Computed values

Compound  Space group  Method  Cell volume per atom [Å^3/atom]  measured
CsLaSe2  R-3m  r2SCAN+rVV10  35.7  -
MoPtAl6  P4/nmm, tetragonal  DFT (r2SCAN)  19.4  -
MoSI  P-1, triclinic  r2SCAN+rVV10  23.6  -
Rb4OBr2  I4/mmm  DFT (r2SCAN)  36.5  volume = 36.52 Å³/atom (diffraction)
EuGa2  Cmmm  DFT (r2SCAN)  22.3  EuGa2 (Imma): volume = 22.42 Å³/atom (diffraction)
MnReI6  P-62m, hexagonal  r2SCAN+U+rVV10  35.8  -
Cs2KMnF6  I4/mmm, tetragonal  r2SCAN+U+rVV10  18.0  -
CsMnFeN2  Cmme  DFT (r2SCAN)  16.3  -
BaPtGe2Sb  I4mm, tetragonal  DFT (r2SCAN)  23.7  -
CsPb2ScO6  P-31m  r2SCAN+rVV10  20.2  -
CdSiP2  I-42d  DFT (r2SCAN)  21.2  -
Ca3Y7Si6  P-62m  DFT (r2SCAN)  25.6  -
Y5CdAs4  I4/m, tetragonal  DFT (r2SCAN)  25.4  -
NiAs-type NiBi  P63/mmc  DFT-PBEsol  18.9  -
HfPtGa  F-43m, cubic  DFT (r2SCAN)  19.6  -
Eu6Sn2CF  Fm-3m, cubic  DFT (r2SCAN)  26.7  -
MnMo2N3  P4/mmm, tetragonal  DFT (r2SCAN)  10.9  -
RbBa2CrTe4Br  I4/mcm, tetragonal  DFT-PBE  38.2  -
CuBr2Cl4  P-1, triclinic  DFT-PBE  38.6  -
ordered W0.5Mo0.5O3  Pmn2_1, orthorhombic  DFT-PBE  14.3  -
V2CoB2H  P4/mbm, tetragonal  DFT (r2SCAN)  8.0  -
PtBr2  R-3m, rhombohedral  HSE06+D3  26.0  -
Na6OsO6  R-3  DFT (r2SCAN)  12.7  -
Ba4Sr2Ta2O11  Cm, monoclinic  hybrid DFT (HSE06)  17.2  -
Zn3V4(PO4)6  P-1, triclinic  r2SCAN+U  11.0  volume = 10.95 Å³/atom (diffraction)
TaMnCo2As2  P21/m  DFT-PBE  13.5  -
Cu2GaAlS4  I-4, tetragonal  r2SCAN+rVV10  18.3  -
GaCrVF6  R3, rhombohedral  r2SCAN+U  14.1  -
OsGe4P4  P1, triclinic  DFT (r2SCAN)  18.2  -
RbK3Cl4  Im-3m  PBE0  28.5  -
Cs4HgP2  R-3m, rhombohedral  DFT-PBE  46.4  -
Hg4SO4  C222, orthorhombic  DFT (r2SCAN)  21.7  -